First-principles data

PtCoO2 (space group R-3m) by PBE → mean Fermi velocity 5.372 10⁵ m/s, Drude plasma energy (mean over directions) 4.291 eV, Drude plasma energy (in the basal plane) 5.252 eV, resistivity times mean free path, ρλ (mean over directions) 22.34 10⁻¹⁶ Ω m², resistivity times mean free path, ρλ (in the basal plane) 14.92 10⁻¹⁶ Ω m²
HfZrO4 (space group I41/a), +0.5% uniaxial strain along [001] by PBE (remark: doubtful) → hole mass (harmonic mean over directions) 1.310 m_e
orthorhombic InGaAlP₃ (space group Imm2, orthorhombic), (001)-plane biaxial strain: +2% by PBE → volume 23 Å³/atom
trigonal CdZnSSe (space group P3m1, trigonal) by Stillinger-Weber (force field) → volume 24 Å³/atom
cubic barium stannate (space group Pm3̄m, cubic), relaxed from R3m by MACE-MPA-0 (machine-learned potential) → energy of formation -2.3 eV/atom
monoclinic Hf₃NbAlSi₃ (space group Pm, monoclinic) by PBEsol → energy of formation -0.7 eV/atom
B1 lead sulfide by HSE06 → computed smallest direct gap 0.781 eV; vs experiment: smallest direct gap 0.41 eV (rocksalt, 300 K, direct)
hexagonal KBeSb (space group P6₃mc, hexagonal) by PBEsol → hole mass (harmonic mean over directions) 0.312 m_e
trigonal HgZnS₂ (space group P3m1, trigonal), P = 3 GPa by Stillinger-Weber (force field) (remark: without LO-TO splitting) → top optical phonon 467 cm-1
MnS (space group P63/mmc) by LDA → volume 13 Å³/atom; vs experiment: MnS (F-43m): volume 21.95 Å³/atom (diffraction)
monoclinic AgSbSSe (space group P2₁/m, monoclinic) by PBEsol → mean distance from the Sb site to its 6 nearest neighbours 2.817 Å
YNbO4 (space group P-4m2), at 12 GPa by SevenNet-l3i5 (machine-learned potential) → volume 11 Å³/atom; vs experiment: YNbO4 (C2/c) at ambient pressure: volume 12.22 Å³/atom (diffraction)
Si2CGe (space group Cm), +3% uniaxial strain along [100], other dimensions held by PBE → mean distance to the nearest neighbour 2.092 Å, shortest distance from Si to its first shell of neighbours 1.907 Å, longest distance from Si to its first shell of neighbours 2.498 Å
orthorhombic Pd₂GeSi (space group Pmn2₁, orthorhombic) by WC → density of states within about 0.2 eV of the Fermi level 0.257 states/eV per atom
orthorhombic WReO₆ (space group Pmma, orthorhombic), under uniaxial strain of +1% in the [100] direction by r²SCAN → density of states within about 0.4 eV of the Fermi level 0.131 states/eV per atom
tetragonal potassium tetrafluoroindate (space group I4̄m2, tetragonal) by revPBE → volume 20 Å³/atom